formula & space group & system & functional & result & experiment \\
\hline
orthorhombic ScSI & #59 & - & HSEsol & length of lattice vector a 3.869 angstrom; lattice constant b 5.038 angstrom; lattice constant c 9.192 angstrom & - \\
cubic Ru2MnGe & #225 & - & LAK & average volume per atom 13.9 Å3/atom & - \\
lacunar spinel GaNb4S8 & - & - & HSEsol & magnetic moment per atom 0.00 Bohr magnetons per atom & - \\
BaFe12O19 & P63/mmc & - & HSEsol & formation energy -1.89 eV per atom & - \\
β-GeS2 & - & based on the r²SCAN-rVV10 crystal structure & hybrid DFT (HSE06) & calculated electronic band gap 3.49 eV & GeS2 (amorphous): optical gap = 3.15 eV \\
tetragonal Cd3As2 & #142 & - & vdW-DF3-opt2 & formation energy -0.06 eV per atom & formation enthalpy = -10 kcal/mol (298 K) \\
C14 HfMn2 & #194 & - & rev-vdW-DF2 & average volume per atom 13.8 Å3/atom & volume = 14.79 Å³/atom (diffraction) \\
Ga4SnSe7 & Pc & - & HSEsol & average volume per atom 26.1 Å3/atom & volume = 26.25 Å³/atom (293 K, diffraction) \\